ordered Si₀.₅Sn₀.₅ (#8), biaxially strained by +2% in the (100) plane by PBEsol -> a-axis lattice constant 13.93 Å, unit-cell edge length b 4.299 Å, lattice parameter c 7.485 Å, calculated density 4.421 g/cm³, avg. NN distance r_NN 2.501 Å, minimum first-shell coordination distance d_min of Si 2.358 Å
ordered MnSe₀.₇₅Te₀.₂₅, atomically thin sheet by PBEsol -> mean density of states in a window of roughly ±0.2 eV centred on E_F 0.504 states/eV per atom, spin polarization near E_F 37.60 %, largest local spin magnetic moment μ_spin 1.553 μB
cubic Sc2O3 (Ia-3) by LDA -> theoretical energy band gap 3.7 eV; vs experimental value: band gap 6.3 eV
GeH2 (P43212), +2.25% shear strain between [100] and [001] by LDA -> theoretical energy band gap 0.9 eV
In2GaSe3, sheet, +1% uniaxial strain along a shortest lattice vector, other dimensions held by WC -> theoretical energy band gap 1.5 eV
ordered Ge₀.₅SiSn₀.₅C (#156), uniaxial [11-20] strain of -0.8% by SevenNet-0 (machine-learned potential) -> E(ε) − E(0) 0.386 meV atom⁻¹, uniaxial tensile stress (negative in compression) -1.019 GPa
L12 MgAg₃ (#221), biaxially strained by +0.5% in the (001) plane by EAM (force field) (remark: without LO-TO splitting) -> ω_max(Γ) 276 cm⁻¹
Gd₂Fe₇P₄ (#31) by PBE+U -> total magnetic moment per atom 1.3 μB/atom
ZrO₂ (#137) by PBE+U -> volume per atom 12 Å3/atom; vs experimental value: volume 11.16 Å³/atom (diffraction)
tetragonal rutile SnO₂, uniaxial [001] strain of -0.8% by rigid-ion Morse (force field) -> E(ε) − E(0) 0.857 meV atom⁻¹, uniaxial tensile stress (negative in compression) -2.861 GPa
ordered Hf₀.₅Ti₀.₅W₂ (#216), +1.5% [001]/[110] shear strain by optB88-vdW -> mean density of states in a window of roughly ±0.2 eV centred on E_F 0.450 states/eV per atom
NaCuS (#129), with the lattice vectors of NaCuSe by HSE06 -> theoretical energy band gap 1.2 eV
WPI, atomically thin sheet, both in-plane lattice constants changed by -1.5% by LDA (remark: doubtful) -> work function 3.3 eV
ordered Sn₀.₅Si₀.₅O₂ (#3) by AM05 (remark: doubtful) -> harmonic mean of the directional hole effective masses 5.284 mₑ
BP (F-43m), on the lattice of BAs by PBEsol -> static dielectric constant 10; vs experimental value: unstrained BP (zincblende, F-43m): static permittivity 11 (300 K)
ZnAl₂O₄ spinel, biaxially strained by -2.4% in the (001) plane, cell otherwise fixed by HSE06@PBE -> theoretical E_g^dir 6.111 eV
ordered Hf₀.₅Zr₀.₂₅Ti₀.₂₅O₂ (#111) by revPBE -> volume per atom 11 Å3/atom
CeRuPO (P4/nmm), at 15 GPa by PBEsol (remark: doubtful) -> largest local spin magnetic moment μ_spin 0.001 μB
CuAu-I ordered In₀.₅Ga₀.₅As by PET-MAD-S 1.6 (machine-learned potential) -> lowest zone-center optical phonon frequency (negative if imaginary) 66.72 cm⁻¹
B2 ScRu, under uniaxial strain of +3% in the [110] direction, other dimensions fixed by AM05+SOC -> mean density of states in a window of roughly ±0.2 eV centred on E_F 0.967 states/eV per atom, average electron speed at the Fermi level 4.913 10⁵ m/s
cubic ScLaO₃ by MACE-MPA-0 (machine-learned potential) -> volume per atom 14 Å3/atom; vs experimental value: ScLaO3 (Pnma): volume 13.31 Å³/atom (diffraction)
InGa3Te2Se2 (P3m1), -2.4% biaxial strain in the (0001) plane by SevenNet-0+D3(BJ) (machine-learned potential) (remark: without LO-TO splitting) -> ω_max(Γ) 275 cm⁻¹
ordered Sc₀.₅Ga₀.₅N (#166), biaxially strained by +0.5% in the (10-10) plane by PBE -> static dielectric constant 56
Hf₅C₄N (#166) by r²SCAN -> mean density of states in a window of roughly ±0.2 eV centred on E_F 0.136 states/eV per atom
InSe, sheet, +0.75% biaxial strain in its plane by HSE06@PBE -> IP 6.4 eV
Cu₃Sn (#187) by PBE (remark: doubtful) -> average electron speed at the Fermi level 8.059 10⁵ m/s
Sc₃InGa₂N₆ (#156), biaxially strained by -3.6% in the (0001) plane by PBEsol -> E(ε) − E(0) 46.07 meV atom⁻¹, direction-averaged in-plane stress σ_ip (positive for tension) -20.16 GPa
AlInMnNi (P4/mmm), +3% biaxial strain in the (001) plane, other dimensions held by r²SCAN -> total magnetic moment per atom 0.8 μB/atom
NbW₂ (#69) by PBEsol -> volume per atom 16 Å3/atom
VPtTe4 (P2/m), +3% biaxial strain in the (100) plane by r2SCAN+rVV10 -> total magnetic moment per atom 0.3 μB/atom
GeSi3 (P2/m), +0.8% biaxial strain in the (001) plane by PBEsol -> E(ε) − E(0) 1.508 meV atom⁻¹, direction-averaged in-plane stress σ_ip (positive for tension) 1.512 GPa
Ni (Fm-3m) by PBE -> mean density of states in a window of roughly ±0.2 eV centred on E_F 1.602 states/eV per atom, average electron speed at the Fermi level 2.935 10⁵ m/s, spin polarization near E_F -78.97 %, largest local spin magnetic moment μ_spin 0.662 μB; vs experimental value: ordered moment 0.6 μB (for Ni, reduced to saturation at 0 K)